DFT results

c-boron nitride, at 2 GPa; GW (G₀W₀@PBE); calculated smallest direct gap 11.07 eV; vs experiment: BN (hexagonal (layered), P63/mmc): smallest direct gap 6.42 eV (film, 300 K, photocurrent excitation spectroscopy)
2H-copper indium oxide (P6₃/mmc); r2SCANh; calculated smallest direct gap 2.182 eV
LiC (Immm), at 2 GPa; HSE06@PBE; calculated smallest direct gap 4.566 eV
ordered Ge₀.₅Si₀.₅C (P4̄m2), -2% biaxial strain in the (100) plane; GFN1-xTB (tight binding); calculated smallest direct gap 2.986 eV
zinc-blende BeSe (F-43m), -1.5% uniaxial strain along [111]; HSE06@PBE; calculated smallest direct gap 5.377 eV; vs experiment: unstrained BeSe (zincblende, F-43m): smallest direct gap 5.5 eV (direct gap at zone centre)
zinc-blende BP (F-43m), +2.25% shear strain between [110] and [001]; GW (G₀W₀@PBE); calculated smallest direct gap 4.023 eV; vs experiment: BP (F-43m): smallest direct gap 4.25 eV (film, photo- and electroreflectance)
zinc blende gallium arsenide, -1.2% biaxial strain in the (001) plane; HSE03; calculated smallest direct gap 1.303 eV; vs experiment: unstrained GaAs (cubic, F-43m): band gap 1.42 eV (direct)
AlBNAs (R3m); mBJ; calculated smallest direct gap 1.458 eV
platinum(II) sulfide (P4₂/mmc), -1% biaxial strain in the (001) plane; GW (G₀W₀@PBE); calculated smallest direct gap 1.246 eV; vs experiment: unstrained PtS (P42/mmc): optical gap 0.8 eV (298 K)
beta-cristobalite silica (I4̄2d), -3% biaxial strain in the (001) plane; HSE06@PBE; calculated smallest direct gap 7.895 eV; vs experiment: unstrained SiO2 (P42/mnm): optical gap 8.75 eV (single crystal, 290 K, optical absorption threshold)
cubic perovskite potassium tantalate, at 6 GPa; LDA; calculated smallest direct gap 2.765 eV; vs experiment: KTaO3 (Pm-3m) at ambient pressure: smallest direct gap 4.15 eV (295 K, spectroscopic ellipsometry)
YScInN₃ (P3m1); LAK; calculated smallest direct gap 2.571 eV
delafossite copper gallium oxide; HSE06; calculated smallest direct gap 3.811 eV; vs experiment: CuGaO2 (Pna21): optical gap 1.47 eV (at an unstated temperature, by diffuse reflectance, on a powder)
rock salt calcium sulfide (Fm3̄m), -0.8% biaxial strain in the (111) plane; GW (G₀W₀@PBE); calculated smallest direct gap 4.944 eV; vs experiment: unstrained CaS (NaCl type, Fm-3m): smallest direct gap 5.34 eV (single crystal, 2 K, direct gap at X point)
lithium antimonide (Fm3̄m), +1.8% shear strain between [001] and [110]; PBEsol+D3; calculated smallest direct gap 2.187 eV; vs experiment: Li3Sb (Fm-3m): smallest direct gap 3.1 eV (film, optical)
lead bromide (Fm3̄m); PBEsol; calculated smallest direct gap 2.826 eV; vs experiment: PbBr2 (Pnma): band gap 4.1 eV (8 K, two-photon excitation spectroscopy)